Lattice constant a: theory against experiment

### Eu2O2Se (P-3m1)
| source | value | notes |
|---|---|---|
| DFT (PBEsol) | 3.867 Å | calculated |
| lab | 3.902 Å | single crystal, 100 K, single-crystal X-ray diffraction |

### BaIr2B2 (I4/mmm)
| source | value | notes |
|---|---|---|
| DFT (r2SCAN) | 3.943 Å | calculated |
| DFT (PBEsol) | 3.912 Å | calculated |
| DFT (PBE) | 3.955 Å | calculated |
| lab | 3.935 Å | - |

### NaMnFeF6 (P321)
| source | value | notes |
|---|---|---|
| PBE+U | 9.19 Å | calculated |
| lab | 9.042 Å | trigonal |
| lab | 9.041 Å | 295 K |

### LuRbO2 (R-3m)
| source | value | notes |
|---|---|---|
| hybrid DFT (HSE06) | 3.449 Å | calculated |
| DFT (PBE) | 3.444 Å | calculated |
| DFT (PBEsol) | 3.391 Å | calculated |
| lab | 3.4 Å | α-NaFeO2 type |

### B20 PtGa
| source | value | notes |
|---|---|---|
| DFT (PBEsol) | 4.903 Å | calculated |
| DFT (r2SCAN) | 4.922 Å | calculated |
| DFT (PBE) | 4.972 Å | calculated |
| lab | 4.9 Å | FeSi type (B20) |

### CsSmS2 (P63/mmc)
| source | value | notes |
|---|---|---|
| DFT (PBEsol) | 4.152 Å | calculated |
| lab | 4.156 Å | - |

### LuMn4Cu3O12 (Im-3)
| source | value | notes |
|---|---|---|
| DFT (r2SCAN) | 7.245 Å | calculated |
| PBE+U | 7.388 Å | calculated |
| lab | 7.241 Å | 295 K, neutron or synchrotron X-ray diffraction |

### rock-salt MnO (Fm-3m)
| source | value | notes |
|---|---|---|
| DFT (r2SCAN) | 4.415 Å | calculated |
| RPBE | 4.489 Å | calculated |
| PBE0 | 4.429 Å | calculated |
| lab | 4.43 Å | rock salt, powder, 293 K, paramagnetic |
| lab | 4.446 Å | diffraction |